Computed values

Within PET-OMat-S+D3(BJ) (machine-learned potential), BiBr3 (P21/c) (-1% uniaxial strain along [010]) is found to have a cell volume per atom of 35.2 Å³/atom. Experimentally, unstrained BiBr3 (C2/m) has a volume of 36.37 Å³/atom (diffraction).
CaNi₃Si₂ (No. 191) (biaxial ε∥ = +2%, (101̄0) plane) was studied in PET-OMat-S (machine-learned potential), where its cell volume per atom equals 14.4 Å³/atom.
Fe4CoPd2Ni (I4/mmm) was studied in SevenNet-l3i5 (machine-learned potential), where its cell volume per atom equals 12.5 Å³/atom.
Within HSE06+D3, C6H10Cl4N4Sn (P-1) (at 1 GPa) is found to have a cell volume per atom of 12.9 Å³/atom.
HfNiGa₂ (No. 63) was studied in SevenNet-0 (machine-learned potential), where its cell volume per atom equals 15.4 Å³/atom. As measured, HfNiGa2 (I4mm) has a volume of 15.16 Å³/atom (diffraction).
ZrTi₆Sn₄ (No. 166) (biaxial ε∥ = +1%, (0001) plane) was studied in PET-MAD-S 1.6 (machine-learned potential), where its cell volume per atom equals 19.6 Å³/atom.
Within r2SCAN, In5Ga3As5Sb3 (R3m) (+2.4% biaxial strain in the (0001) plane) is found to have a cell volume per atom of 29.9 Å³/atom.
BaIrRhO6 (P-31m) was studied in SOGGA, where its cell volume per atom equals 14.6 Å³/atom.
InGaS3 (Cmc21) (-0.5% uniaxial strain along [001]) was studied in r2SCAN+D3(BJ), where its cell volume per atom equals 22.2 Å³/atom.
Within PET-OMat-S (machine-learned potential), Hf3Zr2CrN6 (P2/m) (-1% uniaxial strain along [100]) is found to have a cell volume per atom of 11.3 Å³/atom.
Within Stillinger-Weber (force field), Cd₄ZnHgTe₆ (No. 1) is found to have a cell volume per atom of 32.9 Å³/atom.
BeZnSeTe (No. 17) was studied in r2SCAN+D3(BJ), where its cell volume per atom equals 22.2 Å³/atom.
Within PBEsol, Ta₂Nb₂Ir₅ (No. 71) is found to have a cell volume per atom of 15.6 Å³/atom.
Within HSE06, wurtzite CdSe is found to have a cell volume per atom of 29.0 Å³/atom. As measured, CdSe (P63mc) has a volume of 28.05 Å³/atom (diffraction).
MoMn₃Te₄ (No. 215) was studied in MACE-MPA-0 (machine-learned potential), where its cell volume per atom equals 27.6 Å³/atom.
Within MACE-MPA-0 (machine-learned potential), U₂Co₃Si (No. 194) (biaxial ε∥ = +2.4%, (0001) plane) is found to have a cell volume per atom of 14.3 Å³/atom.
WV₃S₂Se₆ (No. 156) was studied in rev-vdW-DF2, where its cell volume per atom equals 19.5 Å³/atom.
Within PBEsol, Sc₂TaC₂ (No. 15) (biaxial ε∥ = -3%, (001) plane) is found to have a cell volume per atom of 13.5 Å³/atom.
Cu4ZnAl (P-1) was studied in r2SCAN, where its cell volume per atom equals 12.3 Å³/atom.
KCuC₂ (No. 123) was studied in HSE06, where its cell volume per atom equals 23.2 Å³/atom. Experimentally, KCuC2 (P42/mmc) has a volume of 22.92 Å³/atom (diffraction).
Co₈NiIr (No. 156) was studied in PET-OMat-S (machine-learned potential), where its cell volume per atom equals 11.4 Å³/atom.
CuAgN₂C₂O₂ (No. 2) (P1̄ ordering, 0% unlike pairs) was studied in r2SCAN+D3(BJ), where its cell volume per atom equals 11.8 Å³/atom.
Within OFR2, HgAsP (No. 160) is found to have a cell volume per atom of 24.9 Å³/atom.
V₅Si (No. 65) (biaxial ε∥ = +1%, (001) plane) was studied in PBEsol, where its cell volume per atom equals 12.9 Å³/atom.
Cd₃Zn₂SSe₄ (No. 160) was studied in MACE-MPA-0 (machine-learned potential), where its cell volume per atom equals 26.7 Å³/atom.
LiFeSn₂O₆ (No. 146) (ferromagnetic alignment) was studied in PBEsol+U, where its cell volume per atom equals 11.1 Å³/atom.
Fe2P-type Pd₂Si (+1.5% [112̄0] uniaxial strain) was studied in LDA, where its cell volume per atom equals 13.6 Å³/atom. Experimentally, unstrained Pd2Si (P-62m) has a volume of 13.94 Å³/atom (diffraction).
Ca₄Zr₃O₁₀ (No. 139) was studied in r2SCAN, where its cell volume per atom equals 14.1 Å³/atom.
Within PBEsol, MgHg₃S₄ (No. 160) (biaxial ε∥ = +1.6%, (0001) plane) is found to have a cell volume per atom of 25.1 Å³/atom.
Within PET-OMat-S (machine-learned potential), Ru4NiCu3Al8 (Amm2) is found to have a cell volume per atom of 13.3 Å³/atom.
Within MS1, CrCo₂PdN (No. 123) is found to have a cell volume per atom of 11.3 Å³/atom.
HfTaZr (No. 156) was studied in r2SCAN (remark: doubtful), where its cell volume per atom equals 21.0 Å³/atom.